Y5Mg4Pt2 in No. 55 / r2SCAN meta-GGA / volume: 25 Å³/atom
La2LuRhO6 in No. 14 / r2SCAN meta-GGA / volume: 13 Å³/atom
NaBaZrF7 in No. 62 / r2SCAN meta-GGA / volume: 14 Å³/atom; vs expt.: volume 14.23 Å³/atom (293 K, diffraction)
BaScB12 in No. 225 / r2SCAN meta-GGA / volume: 10 Å³/atom
NaAtO3 in No. 62 / r2SCAN meta-GGA / volume: 14 Å³/atom
Nb2CuSi2 in Immm / r2SCAN meta-GGA / volume: 14 Å³/atom
Ho2SbO2 in No. 139 / r2SCAN meta-GGA / volume: 19 Å³/atom
SrGeVO5 in No. 15 / r2SCAN+U / volume: 12 Å³/atom